## intermetallic Mn$_{4}$RhCo$_{3}$ (100) (space group I4/mmm), 8.1 Å thick
GGA-PBEsol results
density of electronic states g(E) within roughly 0.2 eV on either side of the Fermi level: 1.091 states/eV per atom
spin polarization P close to the Fermi level: 29.82 %
largest single-site spin moment (m$_{max}$): 3.357 μB

## Mg3ZnO4 (space group Cm), (010) surface, 4.9 Å film
HISS results
E$_{vac}$ − E$_{CBM}$: 2.2 eV

## cubic SmH$_{2}$ (311), 8.2 Å thick
MACE-MPA-0 (machine-learned potential) results
specific surface energy: 1.4 J/m2

## V2WMo2 (space group R-3m), (0001) surface, 17.7 Å film
HSE06 results
remark: doubtful: it includes the strain energy of another functional's geometry
specific surface energy: 3.3 J/m2

## ZrGeO$_{4}$ (space group I4$_{1}$/amd), H-for-O substitution, 1/24 substitution
GGA-PBEsol results
remark: doubtful
total spin magnetic moment of the cell: 0.407 μB
largest single-site spin moment (m$_{max}$): 0.047 μB

## platinum nickel oxide (PtNi$_{3}$O$_{6}$) (space group R3), Co-for-Ni substitution (site 3 of 3), 1/12 substitution
AK13 results
total spin magnetic moment of the cell: 0.997 μB
largest single-site spin moment (m$_{max}$): 2.488 μB

## platinum palladium telluride (Pt$_{5}$PdTe$_{12}$) (space group C2/m), neutral Pt monovacancy (site 2 of 3), 36-atom host supercell, chemical potentials taken from the elemental phases
rVV10 results
energy of formation: 2.0 eV

## intermetallic LaAuCu$_{2}$ (11-20) (space group R3m), 8.6 Å thick
GGA-PBEsol results
specific surface energy: 1.2 J/m2

## InS (space group Pnnm), Bi substituting for S, 1 in 16
rMGGAC results
calculated widest DOS gap near the Fermi level E$_{F}$: 1.149 eV
calculated HOMO-LUMO gap: 0.000 eV
experiment: undoped InS (orthorhombic, Pnnm): band gap 2.11 eV (single crystal, 10 K, optical absorption)

## intermetallic TiAuAl (space group I4mm), Si-for-Al substitution, 1/9 substitution
HSE06 results
ΔE$_{sub}$: 0.4 eV

## Ga$_{4}$AlPSb$_{4}$ (space group Imm2)
rev-vdW-DF2 results
remark: doubtful: the gap is so narrow that the bands may be crossed or inverted
calculated lowest direct bandgap: 0.090 eV

## ZrAuGa (space group Pnma), (010) surface, 8.0 Å film
HSE06 results
E$_{vac}$ − E$_{F}$: 4.2 eV